First-principles data

- SrMgAg2In2 [P-3m1]: HSE06 V/N 25.3 Å^3/atom
- Co2NiSi3P6 [C2], at 8 GPa: HSE06 density of states within about 0.4 eV of the Fermi energy 0.188 states/eV per atom
- CuSe2 [P63/mmc]: r2SCAN V/N 20.7 Å^3/atom; vs experiment: CuSe2 (Pnnm): volume = 19.43 Å³/atom (diffraction)
- In2La3 [Immm]: r²SCAN+SOC V/N 32.2 Å^3/atom